First-principles data

Al(CO3)(OH)·H2O (space group Cc)
functional: HSE
V/N: 8.9 Å^3/atom

Sr2FeTaO6 (space group P21/c), pH: 7
functional: a Pourbaix diagram (r2SCAN+U, with tabulated energies of ions and oxides)
Pourbaix decomposition energy at pH 7 and 1.23 V: 0.15 eV per atom
fraction of atoms, not counting oxygen and hydrogen, that pass into solution or the gas phase at pH 7 and a potential of 1.23 V: 50 %
V(O-containing solid products)/V(parent) at pH 7, E = 1.23 V: 0.5